Computed values

[DFT-PBEsol] Fe2CoNi (P-6m2, No. 187), -1% biaxial strain in the (11-20) plane: density of states within about 0.2 eV of the Fermi level = 1.472 states/eV per atom, mean Fermi velocity = 2.183 10⁵ m/s, spin polarisation near the Fermi level = 7.94 %, largest spin moment on one atom = 1.952 μB, energy relative to the unstrained cell = 1.745 meV/atom, mean in-plane stress, positive in tension = -2.545 GPa
[DFT-PBE] InGaSeTe (Ima2, No. 46), +0.75% biaxial strain in the (001) plane: longest distance from Te to its first shell of neighbours = 2.682 Å, strain normal to the (001) plane = -0.636 %
[SCAN] SnSi13 (R3, No. 146): formation energy = 0.04 eV/atom
[CHGNet 0.3.0 (machine-learned potential)] GaSn3 (Fm-3m), at 3 GPa: volume = 24.1 Å³/atom
[DFT-PBE] FeCoSi4 (R-3m, No. 166), +2.4% biaxial strain in the (0001) plane: density of states within about 0.2 eV of the Fermi level = 0.593 states/eV per atom, mean in-plane stress, positive in tension = 6.462 GPa
[PBE+U] GdFe4Al8 (I4/mmm): net magnetic moment = 0.95 μB/atom
[PET-OMat-S (machine-learned potential)] Ba3Hf3Al2C2 (P-4m2): formation energy = 0.30 eV/atom
[DFT-PBE] ZnSiO3 (zinc metasilicate) (Pmn2_1, No. 31) (remark: doubtful): hole mass (harmonic mean over directions) = 2.599 m_e
[DFT-r2SCAN] Cs2TlNiF6 (Fm-3m): net magnetic moment = 0.10 μB/atom
[DFT-PBEsol] ordered ZnS0.6Se0.4 (R3m, No. 160), +1.5% shear strain between [0001] and [1-100]: calculated smallest direct gap = 1.495 eV
[DFT-PBEsol] Fe3Sn (Fm-3m, No. 225), spins ferromagnetic: volume = 13.0 Å³/atom; vs measured: Fe3Sn (P63/mmc): volume = 13.98 Å³/atom (diffraction)
[DFT-PBEsol] GeSi2O6 (C222, No. 21), +3% uniaxial strain along [001]: energy relative to the unstrained cell = 3.223 meV/atom, uniaxial stress, positive in tension = 2.504 GPa
[CHGNet 0.3.0 (machine-learned potential)] α-lanthanum metal (remark: without LO-TO splitting): highest zone-center phonon frequency = 52 cm-1
[DFT-PBE] ZnWO3 (R-3c, No. 167), +1% uniaxial strain along [11-20]: density of states within about 0.2 eV of the Fermi level = 0.412 states/eV per atom
[PET-MAD-S 1.6 (machine-learned potential)] HfWO5 (Pmma, No. 51), at 2.5 GPa (remark: without LO-TO splitting): highest zone-center phonon frequency = 993 cm-1
[DFT-HSE06] ZrNBr (zirconium nitride bromide), 2D sheet, +1% biaxial strain in its plane: calculated smallest direct gap = 3.075 eV
[DFT-PBE] NiCu (Cmmm, No. 65) (remark: doubtful: it includes the strain energy of another functional's geometry): energy relative to the P4/mmm structure = 12.94 meV/atom
[DFT-PBE] MgSiN2 (magnesium silicon nitride) (R3m, No. 160), +3% biaxial strain in the (0001) plane, other dimensions held: calculated band gap = 1.10 eV; vs measured: unstrained MgSiN2 (Pna21): band gap = 5.6 eV (X-ray emission and absorption)
[MACE-MPA-0 (machine-learned potential)] Ti3CN2 (Immm): lowest optical phonon at the zone centre (negative if imaginary) = 196.7 cm⁻¹
[BLYP] B1 indium mononitride, on the lattice of ZrN: bulk modulus = 196 GPa; vs measured: unstrained InN (Fm-3m): bulk modulus = 170 GPa
[DFT (LDA)] Li2ZnSnS4 (I-42m, No. 121), -0.75% uniaxial strain along [100]: energy relative to the unstrained cell = 0.102 meV/atom, uniaxial stress, positive in tension = -0.217 GPa
[HSEsol] diamond cubic Si (Fd-3m): calculated band gap = 1.13 eV; vs measured: band gap = 1.11 eV (diamond, 298 K)
[DFT-r2SCAN] Ga2AlPAs2 (P3m1): formation energy = -0.54 eV/atom
[DFT-PBE] ordered Ta0.4Nb0.6N (P-6m2, No. 187), -1.5% biaxial strain in the (0001) plane: strain normal to the (0001) plane = 0.547 %
[DFT-PBEsol] ScIn4GaN6 (C2/m, No. 12), -0.8% biaxial strain in the (001) plane: lattice constant a = 16.57 Å, lattice constant b = 3.195 Å, lattice constant c = 5.629 Å, density = 7.745 g/cm³, mean distance to the nearest neighbour = 2.229 Å, shortest distance from In to its first shell of neighbours = 2.270 Å
[DFT-PBE] SiGe2 (P-6m2): volume = 22.6 Å³/atom
[PBE+U] NaMgCoF6 (C2, No. 5): lattice constant a = 15.35 Å, lattice constant b = 8.933 Å, lattice constant c = 4.796 Å, β of the conventional cell = 90.10 °
[DFT-PBEsol] Ni2OTe (P3m1): density of states within about 0.2 eV of the Fermi level = 0.905 states/eV per atom, mean Fermi velocity = 3.167 10⁵ m/s
[DFT-PBE] BaFe2Al9 (P6/mmm): volume = 18.2 Å³/atom
[DFT-PBE] KGdIr2S6 (P4/mmm, No. 123), at 2 GPa: change in volume = -2.089 %
[HSE06@PBE] T2-phase sodium metaniobate, -1% biaxial strain in the (110) plane: calculated smallest direct gap = 3.875 eV; vs measured: unstrained NaNbO3 (Pbcm): smallest direct gap = 4.45 eV (295 K, spectroscopic ellipsometry)
[HSEsol] PbCd4S4Se (I-4m2, No. 119): calculated smallest direct gap = 1.850 eV